Computed values

Within rev-vdW-DF2, MgO4SnZn2 (space group Cm) (uniaxial [001] strain of +3%) is found to have a maximum first-shell Sn–neighbour separation r_max of 2.343 angstrom and an average lateral strain of -0.834 %.

Within r2SCAN meta-GGA, LaNaO6Ti2 (space group Cmmm) (lattice parameters set to NaLaHf2O6 values) is found to have a theoretical minimum vertical band gap of 2.142 eV.

HfPtSe4 (space group P2/m) (biaxial ε_∥ = -1%, (100) plane) was studied in PET-OMat-S+D3(BJ) (machine-learned potential), where its E(ε) − E(0) equals 1.466 meV atom⁻¹ and its average in-plane stress (tensile positive) equals -1.078 GPa.

Within HSE06@PBE, a 2D form of Bi3SbTe6 (ε_biax = +2% in plane) is found to have an E_vac − E_CBM of 4.43 eV.

Within PBE+U, F12Fe3Sb (space group Im-3m) is found to have a V/N of 16.4 A^3/atom.

A sheet of Cu2WS2Se2 was studied in GLLB-SC, where its orientationally averaged effective hole mass (harmonic average) equals 0.510 m_0.

Within rSCAN, BaHf2O6Sr (space group P4/mmm) (lattice parameters set to BaSrTi2O6 values) is found to have an electron band mass of 0.43 m_0.

β′-AuZn was studied in BLYP (remark: without LO-TO splitting), where its ω_max(Γ) equals 92 cm^-1.

ε-H2Ti (space group I4/mmm) was studied in SevenNet-l3i5 (machine-learned potential), where its elastic constant C44 equals 44.86 GPa, its Poisson's ratio (Voigt–Reuss–Hill average) equals 0.416, its v_L (polycrystal) equals 7.165 km/s, its polycrystalline shear wave velocity equals 2.716 km/s and its Debye temperature from elastic constants equals 475.6 K.

BrCl3Zn2 (space group P3m1) was studied in PBE+D4, where its E_f equals -1.16 eV per atom.

InGaAsSb (space group Pmm2) was studied in DFT (PBEsol), where its V/N equals 28.4 A^3/atom.

Within DFT (PBEsol), a 2D form of CdCl4Mn is found to have a net spin moment of 0.83 μB/atom.

Within DFT (PBE), a 2D form of ReS4W is found to have an average nearest-neighbor distance of 2.401 angstrom, a distance between the outermost atomic planes of 3.265 angstrom, a unit cell dimension a of 3.160 angstrom, a unit-cell edge length b of 5.549 angstrom and an avg. NN distance at the Re site (6 neighbors) of 2.409 angstrom.

Within r2SCAN meta-GGA, LaNiZn (space group P-62m) is found to have an E_f of -0.37 eV per atom.

In experiments on Ge (P63/mmc), a = 3.99, c = 13.107 Å (4-layer polytype, powder X-ray diffraction refinement). In experiments on Ge (Fd-3m), the density is 5.323 g/cm³ (at STP). 4H-Ge was studied in DFT (PBE), where its crystallographic density D_x equals 5.058 g/cc, its average nearest-neighbor distance equals 2.488 angstrom, its unit cell dimension a equals 4.066 angstrom, its c equals 13.32 angstrom and its d_min(Ge–any atom) equals 2.485 angstrom.

Within DFT (PBE), Mg4PBr5 (space group P-62m) is found to have a Debye temperature from elastic constants of 200.5 K.

BiNaS2 (space group R-3m) was studied in DFT (PBEsol), where its static dielectric constant κ equals 39.0.

Within DFT (PBEsol), SnCSi2Te8 (space group P3m1) is found to have an E_f of 0.64 eV per atom.

Al2N5Sc3 (space group Immm) was studied in r2SCAN meta-GGA (remark: doubtful: it includes the strain energy of another functional's geometry), where its E_f equals -1.83 eV per atom.

KHSO4 (space group P21/c) was studied in DFT (PBEsol), where its avg. NN distance at the K site (12 neighbors) equals 3.086 angstrom.

N3Ta2V (space group P-62m) was studied in MACE-MPA-0 (machine-learned potential), where its E_f equals -0.97 eV per atom.

Within MACE-MPA-0 (machine-learned potential), MgZn2O3 (space group C2/m) (C2/m order with 44% unlike pairs) is found to have an E_f of -1.90 eV per atom.

SmMn2Si2 (space group I4/mmm) (-1% biaxial strain in the (001) plane) was studied in DFT (PBEsol), where its net spin moment equals 1.77 μB/atom.

AgBrHgI (space group P3m1) (pressure: 1.5 GPa) was studied in PBE+D3(BJ), where its unit cell dimension a equals 4.059 angstrom, its c equals 23.39 angstrom, its crystallographic density D_x equals 7.691 g/cc, its average nearest-neighbor distance equals 2.868 angstrom, its minimum first-shell distance around Hg equals 2.874 angstrom and its maximum first-shell Hg–neighbour separation r_max equals 3.441 angstrom.